Within PET-OMat-S (machine-learned potential), HfZr3N4 in C2/m, No. 12 (+1.2% uniaxial deformation along [100]) is found to have a volume of 12.1 Å³ per atom. Within DFT-PBE, ZnAl6SnN8 in Pm, No. 6 (-4.5% uniaxial deformation along [010]) is found to have a volume of 11.1 Å³ per atom. Mo2S3Se in P3m1, No. 156 (-0.5% uniaxial deformation along [1-100]) was studied in MACE-MPA-0+D3(BJ) (machine-learned potential), where its volume equals 18.3 Å³ per atom. Within PET-OMAD-S (machine-learned potential), Ba2ScSbS6 in Fm-3m, No. 225 is found to have a volume of 24.3 Å³ per atom. Within DFT-PBEsol, Li3Ag3PAs in P3m1, No. 156 (pressure: 20 GPa) is found to have a volume of 13.1 Å³ per atom. Pb2ZrTiO6 in P4mm, No. 99 was studied in DFT-PBEsol, where its volume equals 13.4 Å³ per atom. Within DFT-PBEsol, SnSiC2 in P-4m2, No. 115 is found to have a volume of 12.9 Å³ per atom. Within DFT-PBEsol, Cu in Fm-3m is found to have a volume of 11.4 Å³ per atom. In experiments on it, the volume is 11.81 Å³/atom (diffraction). Within DFT-r2SCAN, NaPb in Pm-3m, No. 221 is found to have a volume of 27.2 Å³ per atom. Measurements on NaPb (I41/acd) find a volume of 31.04 Å³/atom (diffraction). SiC in P-6m2 was studied in DFT-PBE, where its volume equals 9.1 Å³ per atom. Experiment gives SiC (R3m) a volume of 10.33 Å³/atom (diffraction). Au2AlSn in P-6m2, No. 187 was studied in DFT-PBEsol, where its volume equals 20.4 Å³ per atom. GaBP2 in P3m1, No. 156 was studied in revPBE, where its volume equals 16.6 Å³ per atom. Within MACE-MPA-0 (machine-learned potential), Ni2PCl in P3m1 (remark: doubtful: it relaxed to a cell whose proportions differ from the given one's by over 8%) is found to have a volume of 16.9 Å³ per atom. Zn4S3Se in Pm, No. 6 was studied in DFT (LDA), where its volume equals 19.3 Å³ per atom. AgS in C2/c, No. 15 (biaxial ε_∥ = -1.6%, (001) plane) was studied in DFT-PBEsol, where its volume equals 18.7 Å³ per atom. Within SevenNet-0 (machine-learned potential), Ni4GeSi3 in Pm, No. 6 (+1.5% uniaxial deformation along [100]) is found to have a volume of 12.6 Å³ per atom. Within rigid-ion Morse (force field), SnGeO4 in C2/m, No. 12 is found to have a volume of 21.8 Å³ per atom. Within rev-vdW-DF2, PbSi5C5Sn in P3m1, No. 156 is found to have a volume of 13.6 Å³ per atom. pyrochlore Lu2Ti2O7 (pressure: 4 GPa) was studied in DFT-PBEsol, where its volume equals 11.1 Å³ per atom. Within DFT-PBEsol, Cd2SeTe in R-3m, No. 166 is found to have a volume of 24.5 Å³ per atom. TiTaCo2Si2 in P2_1/m, No. 11 was studied in DFT-PBE, where its volume equals 13.2 Å³ per atom. Ti3W2Al11 in P4mm, No. 99 was studied in DFT-PBEsol, where its volume equals 15.2 Å³ per atom. CsKV2F8 in P4/nmm was studied in PBE+U, where its volume equals 16.4 Å³ per atom. Al5P3N2 in R3m, No. 160 was studied in PET-MAD-S 1.6 (machine-learned potential), where its volume equals 16.1 Å³ per atom.